HSE06 gives rock-salt InP (Fm3̄m) ((001) in-plane biaxial strain of -1.5%) a volume of 20.2 Å^3/atom. In experiments on unstrained InP (F-43m), the volume is 25.41 Å³/atom (diffraction). HSE06 predicts that Ti₄C₂SnPb (P2/m) has a volume of 15.2 Å^3/atom. PET-MAD-S 1.6 (machine-learned potential) predicts that AgAlFBr3 (P1) has a formation energy from the elements of -1.57 eV atom⁻¹. MACE-MPA-0 (machine-learned potential) gives SiGe₅N₈ (Pm) a volume of 12.3 Å^3/atom. r2SCAN+rVV10 predicts that OsS₂I₁₂ (C2/m) has a net spin moment of 0.13 μB/atom. PET-OMat-S (machine-learned potential) predicts that Co₄Rh (I4/m) (at 4 GPa) has a volume of 10.9 Å^3/atom. HSE06 gives Li3PSe4 (Pmn21) a cell length a of 8.186 Å, a unit cell dimension b of 6.926 Å, a c-axis lattice parameter of 6.545 Å, a ρ of 3.291 g/cc, an avg. NN distance rNN of 2.323 Å and a shortest bond length from P to its first coordination sphere of 2.205 Å. r²SCAN gives AuAg₂Sn₂ (Pmma) a near-Fermi-level density of states (DOS, window half-width ≈ 0.2 eV) of 0.316 states/eV per atom. PET-OMat-S (machine-learned potential) gives Mn₂AlZn (P4/mmm) a single-crystal elastic constant C11 of 235.7 GPa, a single-crystal elastic constant C12 of 4.34 GPa, a single-crystal elastic constant C13 of 113.9 GPa, a single-crystal elastic constant C33 of 137.3 GPa and a single-crystal elastic constant C44 of 110.6 GPa. r²SCAN gives MgSbF5 (Immm) (remark: without LO-TO splitting) a highest-frequency Γ mode without LO–TO splitting of 607 cm^-1. PBEsol predicts that Sr₃Sb₂O₈ (R3̄m) (remark: doubtful) has a reciprocal of the direction-averaged inverse hole effective mass of 2.336 m_0. WC gives CdZn3Se4 (I-42m) a calculated bandgap energy of 0.97 eV. Experimentally, CdZn3Se4 (alloy, F-43m) has a band gap of 2.46 eV (film, 15 K, photoluminescence). r²SCAN predicts that AcAgSeO₆ (P312) has a volume of 14.1 Å^3/atom. r²SCAN predicts that CoCuAgAl₃ (I4/mmm) has a formation energy from the elements of -0.24 eV atom⁻¹. HSE06 gives B2 USb a net spin moment of 1.51 μB/atom. r²SCAN gives NaGeBi (P6₃mc) a volume of 29.6 Å^3/atom.